{"formula": "alpha-BeO", "case": "uniaxially strained by +3% along [0001]", "experiment": "unstrained BeO (P63mc): volume = 6.90 Å³/atom (diffraction)", "xc": "Tersoff (force field)", "volume [Å³ per atom]": 7.6}
{"formula": "marcasite FeS2", "sg": "Pnnm", "case": "+2% biaxial strain in the (001) plane", "xc": "DFT-r2SCAN", "conduction-band effective mass [m_0]": 1.54}
{"formula": "Au4In3Sn", "sg": "Pmm2", "case": "-1.5% biaxial strain in the (010) plane", "xc": "DFT-PBE", "a [angstrom]": 3.778, "cell parameter along the b axis [angstrom]": 4.435, "unit-cell edge length c [angstrom]": 10.49, "crystal density [g cm⁻³]": 11.81, "mean nearest-neighbour distance [angstrom]": 2.809, "distance from tin to the closest atom in its first coordination shell [angstrom]": 2.824}
{"formula": "Br4Cd3Cl2", "sg": "P-1, triclinic", "case": "(100) biaxial strain, ε = -3.6%", "xc": "DFT-r2SCAN", "conduction-band effective mass [m_0]": 0.30}
{"formula": "body-centered cubic Li", "experiment": "volume = 21.61 Å³/atom (293 K, diffraction)", "xc": "DFT-r2SCAN", "volume [Å³ per atom]": 21.2}
{"formula": "MgO", "sg": "P42/mnm, tetragonal", "experiment": "MgO (rock salt, Fm-3m): density = 3.584 g/cm³ (298 K, X-ray density)", "xc": "DFT (LDA)", "crystal density [g cm⁻³]": 2.783, "mean nearest-neighbour distance [angstrom]": 1.935, "a [angstrom]": 5.444, "unit-cell edge length c [angstrom]": 3.245, "mean distance d_avg of the 4 nearest atoms from the Mg site [angstrom]": 1.956}
{"formula": "Br2Ni", "case": "nanosheet", "xc": "WC", "magnetic moment per atom [Bohr magnetons per atom]": 0.67}
{"formula": "InN6Sc2Y3", "sg": "Pm, monoclinic", "case": "shear strain of +1.8% between the [100] and [010] directions", "xc": "PET-MAD-S 1.6+D3(BJ) (machine-learned potential)", "E(ε) − E(0) [meV/atom]": 1.580, "shearing stress (τ) [GPa]": 2.196}
{"formula": "Pb2NbZrO6", "sg": "P4/mmm", "xc": "rSCAN", "remark": "doubtful: it includes the strain energy of another functional's geometry", "formation energy [eV atom⁻¹]": -2.46}
{"formula": "TiSi2C3", "sg": "P3m1", "case": "-1.5% biaxial strain in the (0001) plane", "xc": "DFT-PBE", "conduction-band effective mass [m_0]": 0.58}
{"formula": "GeS", "sg": "F-43m, cubic", "experiment": "GeS (Pnma): smallest direct gap = 1.59 eV (single crystal, 295 K, photoreflectance)", "xc": "optB88-vdW", "remark": "doubtful: the gap is so narrow that the bands may be crossed or inverted", "computed min. direct gap [eV]": 0.917}
{"formula": "Lu2O3", "sg": "P-3m1, trigonal", "experiment": "Lu2O3 (Ia-3): highest zone-centre phonon = 612 cm⁻¹ (Raman)", "xc": "DFT-PBEsol", "remark": "without LO-TO splitting", "highest phonon wavenumber at q = 0 (without LO–TO splitting) [cm⁻¹]": 546}